Simulation summary

formula, space group, system, theory, remark, result, measured
CaMgHf2P4, P4/mmm, -, r2SCAN, -, a-axis length 5.382 angstrom; c-axis length 5.334 angstrom; mass per unit volume 5.860 g cm⁻³; average nearest-neighbour interatomic distance 2.667 angstrom; shortest bond length from Mg to its first coordination sphere 2.667 angstrom; d_max from Mg to its first coordination shell 2.691 angstrom, -
Li4MnF8, P2, -, r2SCAN, -, magnetic moment per atom 0.23 μB per atom, -
SnSi2Ge3, Cc, -, PET-MAD-S 1.6 (machine-learned potential), -, Hill shear modulus 40.13 GPa; modulus of elasticity (Hill average) 100.5 GPa; polycrystalline Poisson's ratio ν (Hill average) 0.252; HV (empirical estimate) 6.060 GPa; vL (polycrystal) 5.121 km s⁻¹; aggregate shear-wave velocity VS 2.949 km s⁻¹, -
NaCl-type tin(II) sulfide, -, -, r2SCAN, -, Hill shear modulus 33.46 GPa; modulus of elasticity (Hill average) 84.38 GPa; elastic modulus C11 144.1 GPa; elastic modulus C12 16.23 GPa; elastic modulus C44 21.01 GPa; polycrystalline Poisson's ratio ν (Hill average) 0.261, "SnS (Pnma): shear modulus 23.1 GPa (at room temperature, from the speeds of sound, on a sintered polycrystal), Young's modulus 39.6 GPa (ultrasonic pulse echo), Poisson's ratio 0.37 (ultrasonic pulse echo)"
Pt2SSe3, Pm, -, optB88-vdW, doubtful: it relaxed to a cell whose proportions differ from the given one's by over 8%, V/N 21.3 Å3/atom, -
Co3NiSi8, Pmmm, +3% biaxial strain in the (001) plane, PBEsol, "doubtful: the average over energy may be far from the value at the Fermi level itself, and can even change the other way", electronic DOS in a window of about ±0.4 eV centered on the Fermi energy 0.285 states/eV per atom, -
Hf2TaNb2C5, C2/m, -, PBEsol, -, V/N 11.4 Å3/atom, -
AuIn2Sn2, I4/mmm, -, rSCAN, -, theoretical band gap 0.00 eV, -
TiSnO4, C2, -, PBEsol, -, directionally averaged hole effective mass (harmonic mean) 1.361 m_0, -
GeZrO3, P4mm, -, MACE-MPA-0 (machine-learned potential), -, V/N 14.6 Å3/atom, -
Al2SeS, P-6m2, at 4 GPa, PBE+D3(BJ), -, εs 9.1, -
Nb3Sn (triniobium tin), Pm-3m, "-1.5% (111) biaxial strain, out-of-plane dimension fixed", PW91, doubtful, mean Fermi speed 3.041 10⁵ m/s, -
HfZrO4 (HZO), C2/m, -, PBEsol, -, a-axis length 11.83 angstrom; unit-cell edge length b 3.566 angstrom; c-axis length 6.177 angstrom; mass per unit volume 8.638 g cm⁻³; average nearest-neighbour interatomic distance 2.174 angstrom; β angle of the conventional unit cell 100.0 degrees, -
ReAl6, Cmcm, under uniaxial strain of +1.6% in the [100] direction, PBE, -, d_max from Re to its first coordination shell 2.707 angstrom, -
alpha-quartz silicon dioxide, P3221, -, BKS (force field), -, ΔE (vs. C2221 phase) -67.92 meV per atom, -
rock-salt tin monophosphide, -, under uniaxial strain of +4.5% in the [001] direction, PBE+D3(BJ), -, V/N 22.1 Å3/atom, -